DFT results

When Ti$_3$Rh$_6$MnFe$_2$ (space group C2/m, No. 12) is calculated with r2SCAN meta-GGA (remark: not the ground state; doubtful), the volume per atom is 14 A^3/atom.
When ordered W$_{0.5}$Mo$_{0.5}$N (space group P$\bar{6}$m2, No. 187) is calculated with r2SCAN+D3(BJ), the volume per atom is 10 A^3/atom.
When 3R-molybdenum disulphide (space group R3m, No. 160) is calculated with PET-OMAD-S+D3(BJ) (machine-learned potential), the volume per atom is 16 A^3/atom. In experiments on it, the volume is 17.61 Å³/atom (diffraction).
When Ca$_2$AuP (space group Cmcm, No. 63) is calculated with PET-MAD-S 1.6 (machine-learned potential), the volume per atom is 26 A^3/atom.
When Zr$_5$Al$_2$B$_3$ (space group R$\bar{3}$m, No. 166) is calculated with r2SCAN+D3(BJ)-ATM, the volume per atom is 18 A^3/atom.
When Sc$_2$InAuSe$_4$ (space group P2/m, No. 10) is calculated with r2SCAN meta-GGA, the volume per atom is 24 A^3/atom.
When strontium copper tungstate (space group I4/m, No. 87) (+0.75% biaxial strain in the (100) plane) is calculated with DFT (PBEsol), the volume per atom is 12 A^3/atom. Experiment gives unstrained Sr2CuWO6 (I4/m) a volume of 12.40 Å³/atom (diffraction).
We ran r2SCAN meta-GGA on Tl2VCl5Br (space group I4mm) and found that its volume per atom is 27 A^3/atom.
When Ti$_2$W$_7$ (space group P$\bar{3}$m1, No. 164) (+1.2% uniaxial strain along [1-100]) is calculated with MACE-MPA-0 (machine-learned potential), the volume per atom is 16 A^3/atom.
We ran r2SCAN meta-GGA on ordered BaIn$_{2.5}$Al$_{1.5}$ (space group P$\bar{4}$m2, No. 115) (at 2 GPa) and found that its volume per atom is 26 A^3/atom.
When ordered Si$_{1.5}$Ge$_{0.5}$C (space group Cm, No. 8) is calculated with DFT (PBEsol), the volume per atom is 13 A^3/atom.
When Pd$_2$Co$_3$Pt$_2$Ni (space group I$\bar{4}$m2, No. 119) (-0.75% biaxial strain in the (100) plane) is calculated with DFT (PBEsol), the volume per atom is 13 A^3/atom.